BaCrSi3O9 (No. 188); r²SCAN; magnetization M: 0.00 Bohr magnetons per atom
LiRh3Ni2O8 (No. 8); r²SCAN; magnetization M: 0.00 Bohr magnetons per atom
Ni2Cu (No. 139); GGA-PBEsol; magnetization M: 0.31 Bohr magnetons per atom
Mn2TeSe (P3m1); GGA-PBE; magnetization M: 2.46 Bohr magnetons per atom
Fe2AgCo (No. 65), on the lattice of Fe2RhCo; DFT-LDA; magnetization M: 1.66 Bohr magnetons per atom
SbVSe4 (P-6m2); DFT-LDA; magnetization M: 0.13 Bohr magnetons per atom
Co2Cu2InAl (No. 187); LDA (VWN); magnetization M: 0.28 Bohr magnetons per atom
calcite-type NiCO3, spins alternating (10-10) planes; r²SCAN; magnetization M: 0.00 Bohr magnetons per atom
fcc Ni, -1.5% biaxial strain in the (111) plane, other dimensions held; r²SCAN; magnetization M: 0.70 Bohr magnetons per atom [experimental value: unstrained Ni (fcc, Fm-3m): saturation moment per atom 0.606 μB (0 K)]
NiAgCu2 (No. 164); DFT-LDA (remark: doubtful); magnetization M: 0.03 Bohr magnetons per atom
CdCl2-type NiCl2 (R-3m), +1% biaxial strain in the (0001) plane; TASK; magnetization M: 0.67 Bohr magnetons per atom
Co (No. 225); GGA-PBE; magnetization M: 1.62 Bohr magnetons per atom [experimental value: saturation moment per atom 1.7 μB (fcc, approximate value)]
Fe7NiB4 (Amm2), at 5 GPa; GGA-PBEsol; magnetization M: 1.06 Bohr magnetons per atom
CoCl2, ultrathin sheet, +3.6% biaxial strain in its plane; RPBE; magnetization M: 1.00 Bohr magnetons per atom
SrCaRu2O6 (No. 121); GGA-PBEsol; magnetization M: 0.31 Bohr magnetons per atom
Fe2Ni3 (No. 166), +1.5% biaxial strain in the (0001) plane; GGA-PBEsol (remark: doubtful); magnetization M: 1.37 Bohr magnetons per atom [experimental value: unstrained Fe0.4Ni0.6 (alloy, Fm-3m): saturation moment per atom 1.45 μB]
Fe4Co3Ni (No. 123), +2.25% shear strain between [100] and [001]; GGA-PBEsol; magnetization M: 2.13 Bohr magnetons per atom
Hf2CoPt3Si4 (No. 21), on the lattice of Hf2CoNi3Si4; GGA-PBE; magnetization M: 0.05 Bohr magnetons per atom
Ba2HfRuO6 (No. 123), +0.8% biaxial strain in the (001) plane; HSE03 (remark: not the ground state; doubtful: the k-mesh, or the interpolation on it, may be too coarse); magnetization M: 0.21 Bohr magnetons per atom
PtPdNi4 (No. 166); GGA-PBE (remark: doubtful); magnetization M: 0.41 Bohr magnetons per atom
L10 NiPt; revPBE; magnetization M: 0.51 Bohr magnetons per atom [experimental value: Ni0.5Pt0.5 (alloy, Fm-3m): saturation moment per atom 0.22 μB (average moment per atom)]
MnMoN2 (No. 187), on the lattice of WMoN2; GGA-PBE; magnetization M: 0.88 Bohr magnetons per atom
Pb3Cr2O6 (No. 167); PBE+U; magnetization M: 0.00 Bohr magnetons per atom
Hf2TiVO8 (No. 12), -1.6% biaxial strain in the (001) plane; GGA-PBEsol; magnetization M: 0.08 Bohr magnetons per atom
FeCl2, ultrathin sheet; GGA-PBE; magnetization M: 1.33 Bohr magnetons per atom
FeI3O9 (P63); GGA-PBEsol (remark: not the ground state); magnetization M: 0.38 Bohr magnetons per atom
Sr2ScReO6 (No. 225), +2.25% biaxial strain in the (001) plane, other dimensions held; GGA-PBEsol (remark: doubtful); magnetization M: 0.08 Bohr magnetons per atom
Rb3FeSi2O7 (No. 15); PBE+U; magnetization M: 0.00 Bohr magnetons per atom
RbCuGaN2 (P-4m2), on the lattice of RbCuAlN2; GGA-PBE; magnetization M: 0.18 Bohr magnetons per atom
V4CdO8 (C2/m); r²SCAN; magnetization M: 0.15 Bohr magnetons per atom
Pb2RuNbO6 (No. 123), at 1.5 GPa; GGA-PBE; magnetization M: 0.00 Bohr magnetons per atom
Co3Sn2 (No. 166), +1.5% biaxial strain in the (0001) plane; r²SCAN; magnetization M: 0.85 Bohr magnetons per atom